DFT results

r2SCAN+rVV10 gives O5 V2 [No. 12] an electron effective mass in the lightest direction of 1.68 m_e, a m*e along the heaviest axis of 32.71 m_e, an electron density-of-states effective mass of 5.45 m_e, an energy separation to the next conduction band at the CBM of 0.20 eV, a smallest vertical gap to the next band up among states near the conduction band edge of 0.01 eV and a minimum eigenvalue of the hole effective-mass tensor of 2.75 m_e. DFT-HSE06 gives Br1 Hf2 Nb1 O6 [No. 6] a computed Eg^dir of 1.96 eV. DFT-PBE gives Bi2 O5 [No. 15] (no spin) a ρ of 8.33 g/cm3, a crystal binding energy relative to isolated atoms of 3.58 eV/atom and a D(EF) of 0.13 per eV per atom. DD-r2SCANH predicts that AlSi2O5F [P1] has a computed E_gap of 10.62 eV. DFT-HSE06 gives TlInS₂-III [No. 194] a computed E_gap of 0.88 eV. Measurements on TlInS2 (monoclinic layered, C2/c) find a band gap of 2.23 eV (300 K, optical measurements). DFT-r2SCAN predicts that Gd1 P4 Sn5 [No. 166] has a formation enthalpy of -0.26 eV/atom. DFT-r2SCAN gives Cu1 Mn1 Sn1 [No. 186] a computed E_gap of 0.00 eV. DFT-PBE gives Ti3Co3BeSi2 [P-62m] a ρ of 5.71 g/cm3, a crystal binding energy relative to isolated atoms of 5.50 eV/atom and a D(EF) of 0.68 per eV per atom.